r²SCAN+SOC run on cubic tungsten oxide (WO2) (Fm-3m), Sc_W, 1/8 substitution finished: substitution energy = -7.28 eV
AM05 run on cubic zinc oxide (ZnO) (F-43m), Pd_Zn, 1/16 substitution finished: net spin moment of the cell = 2.031 μB, largest spin moment on one atom = 1.152 μB
vdW-DF run on KTaO3 (C2/c) finished: theoretical smallest direct gap = 3.531 eV [experiment: KTaO3 (Pm-3m): smallest direct gap 4.15 eV (295 K, spectroscopic ellipsometry)]
hybrid DFT (HSE06) run on monoclinic strontium titanium fluoride (SrTiF5) (C2/c), neutral Ti_Sr, 28-site supercell finished: theoretical widest gap near the Fermi level = 4.090 eV, theoretical gap between filled and empty levels = 1.683 eV, net spin moment of the cell = 6 μB, largest spin moment on one atom = 1.693 μB
vdW-DF-cx run on BaSrHfS4 (I4mm) finished: theoretical band gap = 0.58 eV
r²SCAN+rVV10 run on orthorhombic bismuth telluride (Bi2Te3) (Pnma), 2D slab, 2-layer slab finished: ionization potential = 5.21 eV [experiment: Bi2Te3 (R-3m): ionisation energy 5.3 eV (photoemission threshold)]
DFT (r2SCAN) run on triclinic SnGe2SiC2 (P1) finished: theoretical band gap = 0.00 eV
rVV10 run on PbCdI4 (C2/m) finished: formation energy = -0.94 eV per atom
optB88-vdW run on CrVO4-type AlPO4, As_P, 1/8 substitution (remark: doubtful: it includes the strain energy of another functional's geometry) finished: substitution energy = 4.53 eV
DFT (PBEsol) run on monoclinic ZrSnS2Se2 (Cm), Ta_Sn (5-fold site), 1/4 substitution finished: substitution energy = -1.79 eV
r²SCAN+D4 run on CsRbAgSb (P21/m) finished: theoretical widest gap near the Fermi level = 1.399 eV, theoretical gap between filled and empty levels = 1.399 eV
MACE-MPA-0+D3(BJ) (machine-learned potential) run on rhombohedral Al7P4Sb3 (R3), neutral V_Sb, vs. pure elements, 42 atoms/cell finished: formation energy = 2.72 eV